## orthorhombic AlVBO₄ (Pnma, orthorhombic), double counting: following, bands: pbesol, kelvin: 600
PBEsol+DMFT at 600 K, paramagnetic results
gap of the paramagnet by DMFT: 4.4 eV
paramagnet's largest lasting local moment along one axis by DMFT: 2.96 μB
largest instantaneous local moment along one axis by DMFT: 3.02 μB

## monoclinic NbF (C2/m, monoclinic)
DFT-r2SCAN results
formation energy: -2.02 eV/atom

## trigonal LiAlW₂N₄ (P-3m1, trigonal)
DFT-r2SCAN results
shear modulus: 161 GPa
Young's modulus: 394 GPa

## monoclinic Ti₂O₃ (C2/c, monoclinic)
r2SCAN+U results
volume: 10.8 Å³/atom
experimental value: Ti2O3 (R-3c): volume = 10.44 Å³/atom (diffraction)